SevenNet-l3i5 (machine-learned potential) gives ordered Zr0.25Hf0.75Si2 in Cm, monoclinic a lowest ω_opt(Γ) (< 0 if imaginary) of 88.31 1/cm.
GW (G₀W₀@PBE) predicts that cinnabar HgTe in P3121 has a calculated bandgap of 1.07 eV. Experiment gives HgTe (F-43m) a band gap of 0 eV (a semimetal, at an unstated temperature).